First-principles data

We ran r2SCAN on Y2ScMg (Cmmm) and found that its V/N is 28.6 Å^3/atom.
We ran r2SCAN on BaNi6Al12 (R-3m) and found that its V/N is 15.6 Å^3/atom.
When Y4N2Te3 (Pnna) is calculated with r2SCAN+rVV10, the V/N is 25.7 Å^3/atom.
We ran r2SCAN on LiCuBr2 (I-42d) and found that its V/N is 23.7 Å^3/atom.
When Y3Te4 (Pbam) is calculated with r2SCAN+rVV10, the V/N is 33.5 Å^3/atom.
When La3Ag2Au (P4/mmm) is calculated with r2SCAN, the V/N is 27.5 Å^3/atom.
We ran r2SCAN on Y5Zr3Ni16As12 (P-62m) and found that its V/N is 15.1 Å^3/atom.
When K2Po(OH)6 (R-3) is calculated with r2SCAN, the V/N is 11.4 Å^3/atom.
We ran r2SCAN on Co3Zn4 (I4/mmm) and found that its V/N is 12.4 Å^3/atom.
We ran r2SCAN+U+rVV10 on C2H9CoNO7P2 (P-1) and found that its V/N is 8.7 Å^3/atom. As measured, C2H9CoNO7P2 (P-1) has a volume of 8.97 Å³/atom (293 K, diffraction).
We ran r2SCAN on La2H4Se (R-3m) and found that its V/N is 15.4 Å^3/atom.
When SrCuZrS3 (Cmcm) is calculated with r2SCAN, the V/N is 20.2 Å^3/atom.
When CsAu5Ga9 (P63/mmc) is calculated with r2SCAN, the V/N is 20.8 Å^3/atom.
When Tl2BeSnSe4 (I-4) is calculated with r2SCAN+rVV10, the V/N is 27.3 Å^3/atom.
When C13H11N3O3S (C2) is calculated with r2SCAN+rVV10, the V/N is 9.7 Å^3/atom.
We ran r2SCAN on MgRh2Bi (I4/mmm) and found that its V/N is 16.8 Å^3/atom.
When AgHg2PaI6 (P-3m1) is calculated with r2SCAN+rVV10, the V/N is 40.1 Å^3/atom.
When HfNb5 (Cmmm) is calculated with r2SCAN, the V/N is 18.7 Å^3/atom.
When PbGe3Se4 (Pm) is calculated with r2SCAN+rVV10, the V/N is 24.8 Å^3/atom.
When C14H10O2N2Br2 (P-1) is calculated with r2SCAN+rVV10, the V/N is 10.8 Å^3/atom. Experiment gives it a volume of 11.59 Å³/atom (297 K, diffraction).
When KEuPSe4 (P21/m) is calculated with r2SCAN+rVV10, the V/N is 28.4 Å^3/atom. Experimentally, KEuPSe4 (P21/m) has a volume of 29.30 Å³/atom (173 K, diffraction).
When Mg3Pd2Ga3 (Cmcm) is calculated with r2SCAN, the V/N is 17.8 Å^3/atom.
We ran r2SCAN on MgPt2In2 (Pmmn) and found that its V/N is 19.5 Å^3/atom.
When NaLi2CeBi2 (P-3m1) is calculated with r2SCAN+rVV10, the V/N is 25.2 Å^3/atom.